compound  symmetry  system  measured  method  remark  result
MoHfCN  P3m1, #156  -  -  TPSS  -  density of states within about 0.2 eV of the Fermi level 0.355 states/eV per atom; mean Fermi velocity 3.932 10⁵ m/s
ZrCoLa2O6  P4/mmm, #123  using the La2CoTiO6 cell parameters  -  PW91+U  -  density of states within about 0.2 eV of the Fermi level 0.270 states/eV per atom; spin polarisation near the Fermi level -57.71 %; largest spin moment on one atom 2.608 μB
Cd2ZnMgO4  Cmc21, #36  -  -  PBEsol  -  volume 14 Å³ per atom
Pb2HgB2O6  R-3m  -  -  r²SCAN  -  density 8.259 g/cm³; mean distance to the nearest neighbour 1.712 Å; lattice constant a 5.319 Å; lattice constant c 18.04 Å; mean distance from the Pb site to its 12 nearest neighbours 2.822 Å
VW3GeSi7  I4mm, #107  -  -  r²SCAN  doubtful: it includes the strain energy of another functional's geometry  energy of formation -0.3 eV per atom
ordered Si0.5Ge0.5  Pmma, #51  -  -  PBE  -  volume 22 Å³ per atom
ordered Ge0.25Si0.75C  P3m1, #156  -  -  PBEsol  -  bulk modulus 214 GPa
SiO2  Pna21  +1.6% uniaxial strain along [001]  -  BKS (force field)  doubtful: this method may have relaxed the cell to another structure than the given one  energy relative to the unstrained cell 2.033 meV/atom; uniaxial stress, positive in tension 2.731 GPa
NiPt2Fe  Pmmm, #47  uniaxially strained by -2.4% along [001]  -  PBEsol  -  longest distance from Fe to its first shell of neighbours 2.678 Å; mean transverse strain 0.715 %
MgFBr  P63/mmc  +2.4% uniaxial strain along [1-100]  -  PBEsol  -  mean electron mass 0.37 electron masses
In2NiO4  I4/mmm, #139  -  -  r²SCAN+rVV10  -  net moment 0.2 μB per atom
Sn2Cd4S4TeSe  Amm2, #38  using the Pb4Sn2S4TeSe cell parameters  -  PBE  -  mean distance to the nearest neighbour 2.695 Å; mean distance from the Cd site to its first shell of neighbours 3.066 Å
ScLuO3  R3  -  -  MACE-MPA-0 (machine-learned potential)  -  transverse speed of sound in a polycrystal 3.409 km/s; elastic Debye temperature 484.6 K
Cu2AgSb  R-3m, #166  at 4.5 gigapascals  -  PBEsol  -  volume 15 Å³ per atom
GaAsP2Se6  P21  -  -  PET-OMat-S (machine-learned potential)  -  bulk modulus 9 GPa
ordered SnS1.25Se0.75  Cm, #8  -  -  MACE-MPA-0+D3(BJ) (machine-learned potential)  without LO-TO splitting  top optical phonon 322 cm⁻¹
PbAl2Te4  I422  -  -  rev-vdW-DF2  -  elastic Debye temperature 161.6 K
HfSnO4  Cmmm, #65  using the SnGeO4 cell parameters  -  PBEsol  -  theoretical smallest direct gap 3.207 eV
3R-tungsten(IV) sulfide  R3m, #160  (0001) plane strained biaxially by -1.5%  WS2 (P63/mmc): highest zone-centre phonon 438 cm⁻¹ (at 300 K, by infrared reflectance, on a pressed pellet)  r²SCAN+D3(BJ)  without LO-TO splitting  top optical phonon 447 cm⁻¹
Ta3HfC2  P63/mmc  -  -  MACE-MPA-0 (machine-learned potential)  -  bulk modulus 250 GPa
Ti4CN3  C2/m, #12  -  -  PBEsol  -  shortest distance from Ti to its first shell of neighbours 2.099 Å; longest distance from Ti to its first shell of neighbours 2.128 Å
Y3NaS3TeSe  P-6, #174  -  -  PBEsol  -  volume 37 Å³ per atom
CuSnO2  -  sheet  -  PBEsol  -  lattice constant a 3.781 Å; mean distance to the nearest neighbour 2.000 Å; height between the outermost atoms 1.533 Å; shortest distance from Cu to its first shell of neighbours 1.921 Å; longest distance from Cu to its first shell of neighbours 1.921 Å
VHfCu2O4  P4/mmm, #123  -  -  LAK  doubtful: it includes the strain energy of another functional's geometry  energy of formation -1.8 eV per atom